Calculations on ZrSiC2 (space group P63mc) with PET-MAD-S 1.6+D3(BJ) (machine-learned potential) yield a G_VRH of 71.17 GPa, a Young's modulus (Voigt–Reuss–Hill average) of 186.1 GPa, an elastic stiffness coefficient c11 of 268.4 GPa, an elastic stiffness coefficient c12 of 88.57 GPa, an elastic stiffness coefficient c13 of 115.8 GPa and an elastic stiffness coefficient c33 of 274.4 GPa.
With GGA-PBE, we obtain for Ga4AsSb2P (space group Pm) an incompressibility of 53 GPa.
Experiment gives MgF2 (P42/mnm) a highest zone-centre phonon of 511.2 cm⁻¹ (rutile, single crystal, 300 K, Raman spectroscopy). With MACE-MPA-0 (machine-learned potential), we obtain for rutile magnesium fluoride (remark: without LO-TO splitting) an ω_max(Γ) of 484 1/cm.
With DFT-LDA, we obtain for Nb2Si3C5 (space group P3m1) a density of states within about 0.2 eV of the Fermi energy of 0.404 states/eV per atom.